Calculated properties

Q: What does r²SCAN give for Co2Fe6Mn in No. 148?
A: The total magnetic moment per atom is 2.58 Bohr magnetons per atom.

Task: estimate the HSE result for the (010) surface of CoFeSi in No. 62 (3.7 Å thick layer).
Answer: total magnetic moment per atom 1.55 Bohr magnetons per atom

Task: estimate the r²SCAN result for the (101) surface of O2TeU2 in No. 139 (3.7 Å thick layer).
Answer: total magnetic moment per atom 1.20 Bohr magnetons per atom

Task: estimate the HSE result for the (100) surface of B2Fe4Nb in No. 65 (6.7 Å thick layer).
Answer: total magnetic moment per atom 1.56 Bohr magnetons per atom

Task: estimate the optPBE-vdW result for Heusler AlCo2Ta.
Answer: total magnetic moment per atom 0.50 Bohr magnetons per atom
Experimentally, it has a saturation moment per atom of 0.375 μB.

Q: What does MS1 give for hexagonal N3U2?
A: The total magnetic moment per atom is 0.60 Bohr magnetons per atom.

Task: estimate the BEEF-vdW result for the (110) surface of Ni2O7P2 in No. 12 (9.9 Å thick layer) (remark: not the ground state).
Answer: total magnetic moment per atom 0.36 Bohr magnetons per atom

Task: estimate the HSE result for the (110) surface of MnAu2Ga in Fm-3m (4.5 Å film).
Answer: total magnetic moment per atom 1.20 Bohr magnetons per atom

Task: estimate the r²SCAN result for Fe3Pt2Ni2 in P-1.
Answer: total magnetic moment per atom 1.61 Bohr magnetons per atom

Task: estimate the GGA-PBEsol result for the (001) surface of GdAg2 in I4/mmm (13.9 Å film).
Answer: total magnetic moment per atom 2.41 Bohr magnetons per atom

Task: estimate the GGA-PBEsol result for the (001) surface of Co4Ge6Mn in No. 121 (4.3 Å thick layer).
Answer: total magnetic moment per atom 0.31 Bohr magnetons per atom

Q: What does GGA-PBEsol give for the (001) surface of VNbO4 in C2/m (18.7 Å film)?
A: The total magnetic moment per atom is 0.33 Bohr magnetons per atom.

Q: What does HSE03 give for the (0001) surface of Fe3As in P63/mmc (10.5 Å film)?
A: The total magnetic moment per atom is 2.29 Bohr magnetons per atom.

Task: estimate the HLE17 result for Ru2SiV in No. 131.
Answer: total magnetic moment per atom 0.33 Bohr magnetons per atom

Q: What does BEEF-vdW give for Co4Ga2NbTa in No. 123?
A: The total magnetic moment per atom is 0.50 Bohr magnetons per atom.

Task: estimate the HSE result for the (100) surface of GeMnNi4 in No. 12 (3.7 Å thick layer).
Answer: total magnetic moment per atom 1.11 Bohr magnetons per atom

Task: estimate the GGA-PBEsol result for Mn3Te4Ti2 in No. 8 (remark: doubtful).
Answer: total magnetic moment per atom 0.86 Bohr magnetons per atom

Task: estimate the GGA-PBEsol result for Ag2Cu2NiPd7 in No. 1.
Answer: total magnetic moment per atom 0.11 Bohr magnetons per atom

Q: What does N12 give for MoZnInF6 in P312?
A: The total magnetic moment per atom is 0.33 Bohr magnetons per atom.

Q: What does PBEsol+U+SOC give for CrPS4 in C2/m?
A: The total magnetic moment per atom is 0.50 Bohr magnetons per atom.

Task: estimate the HSE result for the (110) surface of FeSc5Zn4 in No. 123 (9.1 Å thick layer).
Answer: total magnetic moment per atom 0.02 Bohr magnetons per atom

Q: What does MVS give for the (110) surface of CoPt2Ni in P4/mmm (3.8 Å film)?
A: The total magnetic moment per atom is 1.01 Bohr magnetons per atom.

Task: estimate the HSE result for the (100) surface of Co4GaMn3 in No. 139 (9.9 Å thick layer).
Answer: total magnetic moment per atom 2.19 Bohr magnetons per atom

Q: What does HSE give for Co8Ni2Pt in No. 12 (remark: doubtful: the run may have ended in a false, metastable or unconverged electronic or spin state)?
A: The total magnetic moment per atom is 1.62 Bohr magnetons per atom.